Simulation summary

Crystal & Symmetry & Case & Method & Atomic volume [Å³/atom] & lab value \\
\hline
HfSSe$_5$Sn$_2$ & P3m1 & +0.75% [1$\bar{1}$00] uniaxial strain & rev-vdW-DF2 & 25.5 & - \\
Ca$_2$Co$_2$NSi & Immm & -1% (010) biaxial strain & r²SCAN & 16.2 & - \\
In$_2$Pu & Fd$\bar{3}$m & - & MACE-MPA-0 (machine-learned potential) & 25.7 & - \\
AgH4WNSe4 & I-4 & - & HSE06+D3 & 18.5 & - \\
I$_6$In$_2$LaNa & R3 & -3% [0001] uniaxial strain & HSE & 45.8 & - \\
Al$_5$As$_5$InSb & Cm & +0.8% [010] uniaxial strain & r²SCAN & 24.9 & - \\
Y2Fe2In & Cmmm & +0.8% biaxial strain in the (010) plane & r2SCAN+rVV10 & 20.6 & - \\
Br$_6$In$_2$KSc & R3 & R3 ordered phase, 100% dissimilar pairs & GGA-PBEsol & 34.7 & - \\
BIr$_3$Sm & Pm$\bar{3}$m & +1.5% (001) biaxial strain & GGA-PBEsol & 15.2 & - \\
MnU$_2$ & P6/mmm & - & GGA-PBEsol & 15.9 & - \\
CrGa$_2$O$_8$Te & Cmmm & -1.2% (001) biaxial strain & TM & 10.2 & - \\
Cu$_6$F$_8$Sr & R$\bar{3}$ & +1.5% (0001) biaxial strain & r²SCAN & 12.6 & - \\
cubic Pd$_{6}$Cu$_{2}$B & Fm-3m, #225 & - & GGA-PBEsol & 13.5 & - \\
L12 Ni$_3$Pt & - & - & TPSS & 11.9 & - \\
NNbSn$_3$ & Pm$\bar{3}$m & - & revTPSS & 18.9 & - \\
ordered NbS$_{0.5}$Se$_{0.5}$Te & P3m1, #156 & -0.5% biaxial strain in the (0001) plane & rVV10 & 24.8 & - \\
C$_{10}$H$_8$N$_2$S$_2$ & P2$_1$/c & at 1 GPa & HSE06+D3 & 10.2 & C10H8N2S2 (P21/c) at ambient pressure: volume = 10.94 Å³/atom (153 K, diffraction) \\
CuHfSn & P6$_3$/mmc & - & GGA-PBEsol & 17.7 & - \\
Nb$_2$O$_{10}$TaV & Cm & at 8 GPa & MS2 & 11.9 & - \\
Ge$_2$Si$_3$Sn$_3$ & P3m1 & at 2 GPa & MACE-MPA-0 (machine-learned potential) & 25.5 & - \\
Hg$_2$PbTe$_3$ & P$\bar{3}$m1 & - & r²SCAN & 30.2 & - \\
OsCl$_4$ (osmium tetrachloride) & Cmmm & -1% (001) biaxial strain & BEEF-vdW & 26.1 & - \\
rhombohedral CdO$_4$U & - & - & mBEEF & 12.7 & CdO4U (Cmmm): volume = 14.09 Å³/atom (diffraction) \\
Cu$_2$Li$_2$Pd & R$\bar{3}$m & - & GAM & 13.7 & - \\
NiRhTa$_5$V & P1 & P1 ordered phase, 58% dissimilar pairs & r²SCAN & 16.0 & - \\
NbPt$_2$Se$_6$ & C2/m & - & r2SCAN+D3(BJ) & 22.5 & - \\
Pu4BiSb3 & Pm-3m & - & rVV10 & 32.3 & - \\
AcCoO$_6$Ru & P$\bar{3}$1c & - & r²SCAN & 13.1 & - \\
Co$_3$Sb & Pm$\bar{3}$m & - & MS-PBEl & 12.1 & - \\
tetragonal cadmium phosphide & - & - & GGA-PBEsol & 23.2 & Cd3P2 (Pn-3m): volume = 22.25 Å³/atom (diffraction) \\
Ga$_5$IrZr & P4/mmm & -1% (001) biaxial strain & r²SCAN & 16.8 & - \\
CCl$_3$F$_3$Si & C2/m & - & rVV10 & 20.2 & volume = 21.24 Å³/atom (diffraction) \\